Calculated properties

Hf3ZrN4 (No. 221); r2SCAN; cell volume per atom 12 Å³ per atom
FeNi8 (No. 139); r2SCAN; cell volume per atom 11 Å³ per atom
Sr5Ca (No. 38); r2SCAN; cell volume per atom 54 Å³ per atom
Cs4Bi2O5 (No. 8); r²SCAN+rVV10; cell volume per atom 27 Å³ per atom
SrIn8 (No. 139); r2SCAN; cell volume per atom 27 Å³ per atom
KNaP3 (No. 69); r2SCAN; cell volume per atom 25 Å³ per atom
SrP2O6 (P21/c); r2SCAN; cell volume per atom 14 Å³ per atom
KNpGeBr6 (No. 163); r²SCAN+U; cell volume per atom 37 Å³ per atom
ScFe3Co8Ga4 (No. 166); r2SCAN; cell volume per atom 12 Å³ per atom
Pr4Si3S12 (No. 161); r2SCAN; cell volume per atom 23 Å³ per atom
NbV3Mo4 (No. 123); r2SCAN; cell volume per atom 15 Å³ per atom
FeCr(PO4)2 (No. 146); r²SCAN+U; cell volume per atom 12 Å³ per atom
Ag2PuO4 (No. 10); r2SCAN; cell volume per atom 18 Å³ per atom
FrGdO2 (No. 194); r2SCAN; cell volume per atom 20 Å³ per atom
Ba2ZnIn4Ge3 (P-4m2); r2SCAN; cell volume per atom 27 Å³ per atom
Co3TeO8 (No. 186); r²SCAN+U; cell volume per atom 10 Å³ per atom
Ag2Te3Se4 (No. 15); r²SCAN+rVV10; cell volume per atom 28 Å³ per atom
Zr3Pd (No. 63); r2SCAN; cell volume per atom 21 Å³ per atom
Rb3CmF8 (I4/mmm); r2SCAN; cell volume per atom 19 Å³ per atom
Ba4PdP (No. 12); r²SCAN+rVV10; cell volume per atom 48 Å³ per atom
KAgP2O6 (No. 14); r2SCAN; cell volume per atom 15 Å³ per atom [lab value: volume 14.85 Å³/atom (diffraction)]
La5Y3As8 (No. 166); r²SCAN+rVV10; cell volume per atom 28 Å³ per atom
CePuH2I4 (No. 187); r²SCAN+rVV10; cell volume per atom 28 Å³ per atom
CsV5Se8 (No. 12); r2SCAN; cell volume per atom 22 Å³ per atom
Pd3CuAl4 (No. 146); r2SCAN; cell volume per atom 14 Å³ per atom
HfTiInC (P-3m1); r2SCAN; cell volume per atom 16 Å³ per atom
Mn3Ti3Sb2O16 (P1); r²SCAN+U; cell volume per atom 12 Å³ per atom
La6Ag5Zn (Immm); r2SCAN; cell volume per atom 28 Å³ per atom
VCrRu (P4/nmm); r2SCAN; cell volume per atom 13 Å³ per atom
MgZnGe2O6 (C2/c); r2SCAN; cell volume per atom 11 Å³ per atom
Tl4Se2S (No. 63); r²SCAN+rVV10; cell volume per atom 30 Å³ per atom
Zr2OsSi2 (No. 127); r2SCAN; cell volume per atom 17 Å³ per atom